First-principles data

In3GaN4 (space group Cm); PET-OMat-S (machine-learned potential); formation energy: -0.1 eV per atom
Hf3ZrS5Se3 (space group Pm), sheet, 2 layers; rev-vdW-DF2; calculated smallest direct gap: 0.828 eV
In3PAsSb(010) surface (space group Cm), film thickness 8.7 Å; PBEsol; calculated smallest direct gap: 0.986 eV
TiVO4 (space group Pc); PBEsol; density of states within about 0.4 eV of the Fermi level: 0.371 states/eV per atom; spin polarisation near the Fermi level: 82.87 %; largest spin moment on one atom: 0.713 μB
GePb2SiC3Sn (space group Pmm2); r2SCAN; density: 7.606 g/cm³; mean distance to the nearest neighbour: 2.144 Å; lattice constant a: 3.756 Å; lattice constant b: 7.261 Å; lattice constant c: 5.363 Å; mean distance from Si to its 2 nearest neighbours: 1.938 Å
TaSiC2 (space group P3m1), (11-20) surface, 6.4 Å film; PBE; density of states within about 0.2 eV of the Fermi level: 0.281 states/eV per atom
Te (space group Pm-3m); PBEsol; lattice constant a: 3.150 Å; density: 6.779 g/cm³; mean distance to the nearest neighbour: 3.150 Å; shortest distance between two atoms: 3.150 Å [observed: Te (A8, P3121): density 6.23 g/cm³ (X-ray)]
Ca2N (space group R-3m); PET-OMat-S (machine-learned potential); volume: 24 Å³ per atom [observed: volume 24.02 Å³/atom (298 K, diffraction)]
Si2CGe(11-20) surface (space group R3m), film thickness 10.1 Å; r2SCAN; work function: 4.6 eV
W2SeTe3 (space group Pm), freestanding sheet, layer count 2; optB88-vdW (remark: doubtful); work function: 4.9 eV
ZrHfN2(110) surface (space group P4/mmm), film thickness 11.3 Å; PBEsol; surface energy: 1.7 J/m²
GeSi2N4(010) surface (space group P2_1/m), film thickness 7.4 Å; PBEsol; surface energy: 2.6 J/m²
InGaSeTe (space group P3m1); PBE+D3 (remark: doubtful: the gap is so narrow that the bands may be inverted); hole mass (harmonic mean over directions): 0.089 m_e
VS (space group Pnma), (100) surface, 8.8 Å film; PBE; density of states within about 0.2 eV of the Fermi level: 0.824 states/eV per atom
BiCl3, freestanding sheet; r2SCAN; ionization potential: 8.0 eV
HfZrO4 (space group Pc); PBEsol; mean distance from Hf to its 7 nearest neighbours: 2.134 Å; mean distance from Zr to its 7 nearest neighbours: 2.155 Å
HfTi2NbSi8 (space group Pm); PBEsol; density of states within about 0.4 eV of the Fermi level: 0.360 states/eV per atom
orthorhombic InS(001) surface, film thickness 5.9 Å; r²SCAN+D4 (remark: doubtful: it includes the strain energy of another functional's geometry); surface energy: 0.8 J/m²
NiAl7 (space group I4/mmm), Ga dopant on an Al site (next to 12 Al), 14.3% Ga doping; r2SCAN; density of states within about 0.4 eV of the Fermi level: 0.325 states/eV per atom
rhombohedral Sb2Se3, neutral vacant Se site (3-fold site), Se-rich environment, 35 atoms per supercell; PBE+D3 (remark: doubtful: it includes the strain energy of another functional's geometry); formation energy: 1.5 eV
MgGaAlO4 (space group Imma); LDA; calculated widest gap near the Fermi level: 3.905 eV; calculated gap between filled and empty levels: 3.905 eV
WTe2 (space group Pmn21), sheet, 1 layer; PBE+D3(BJ); mean distance to the nearest neighbour: 2.748 Å; height between the outermost atoms: 4.195 Å; lattice constant a: 3.453 Å; lattice constant b: 6.265 Å
Al2PAs(11-20) surface (space group R-3m), film thickness 5.5 Å; PBE; mean distance to the nearest neighbour: 2.537 Å; distance between the film's outermost nuclei: 3.771 Å; shortest distance between two atoms: 2.482 Å
W2MoGe2Si4(100) surface (space group Fmm2), film thickness 6.9 Å; PBEsol; surface energy: 2.3 J/m²